Calculated properties

In the lab, Sn2TiO4 (P42/mbc) shows a band gap of 1.5 eV (powder, surface photovoltage spectroscopy). At the DFT-r2SCAN level, Sn2TiO4 [P42/mbc] shows a calculated smallest direct gap of 1.276 eV.
According to rVV10, manganese monotelluride [P4/nmm] (remark: not the ground state) has a total magnetic moment per atom of 0.77 Bohr magnetons per atom.
At the DFT-HSE06 level, SrAu2Zn2 [P4/nmm] shows a bulk modulus K of 66 GPa.
At the HSE06+BSE level, cadmium metatitanate [I4/mcm] shows a RI at 589 nm (incl. excitons) of 2.668.
At the DFT-PBEsol level, YGaSnSi [P4/mmm] (+3% equibiaxial strain in (110), other strain components zero) shows an average DOS within approximately ±0.2 eV of the Fermi level of 0.428 states/eV per atom, a strain energy E_s of 17.83 meV/atom and an average of the two in-plane principal stresses (tension taken as positive) of 4.379 GPa.
According to DFT-r2SCAN, Zn5HgTe6 [P1] (remark: doubtful: two programs disagree under PBEsol) has an extinction coefficient κ (λ = 589 nm) of 0.901.
According to PBEsol+DMFT, MnFeSn [Pnma] (biaxially strained by -3.6% in the (001) plane) has a largest persistent d-electron local moment in the paramagnet of 2.700 Bohr magnetons and an instantaneous d-shell moment (maximum over sites) of 3.071 Bohr magnetons.
According to DFT-HSE06, Hg4SrAs2 [R-3m] has a calculated bandgap energy of 0.00 eV.
At the DFT-r2SCAN level, GeSi2O6 [C222] (biaxially strained by +0.8% in the (001) plane) (remark: doubtful) shows a hole effective mass (harmonic mean over directions) of 2.801 mₑ.
At the DFT-PBEsol level, PdNiIn2 [P3m1] shows an average DOS within approximately ±0.2 eV of the Fermi level of 0.657 states/eV per atom.
According to DFT-r2SCAN, VNiSi [Pnma] has an average DOS within approximately ±0.4 eV of the Fermi level of 0.724 states/eV per atom.
According to DFT-r2SCAN, LaGa6Al [P4/mmm] (remark: doubtful) has an average DOS within approximately ±0.2 eV of the Fermi level of 0.357 states/eV per atom.
According to PET-OMAD-S (machine-learned potential), BeCu2SiS4 [Aem2] has a bulk modulus K of 92 GPa.
According to DFT-PBEsol, V3Te2Se2 [C2/m] (spins alternating (010) planes) has an average DOS within approximately ±0.4 eV of the Fermi level of 0.634 states/eV per atom, a maximum atom-resolved spin moment of 1.401 Bohr magnetons and an energy relative to the ferromagnetically initialized configuration of -1.85 meV per V atom.
At the DFT-r2SCAN level, ZrTaMo6 [Amm2] shows a theoretical density of 10.69 g/cm3, a mean nearest-neighbor separation of 2.753 Å, an a-axis lattice constant of 4.523 Å, a b of 6.417 Å, a length of lattice vector c of 9.080 Å and an average distance from the Mo site to its first coordination shell of 2.917 Å.
At the HISS level, RbKMoCl4Br2 [C2] (uniaxially strained by +1.2% along [001]) shows a calculated bandgap energy of 2.18 eV.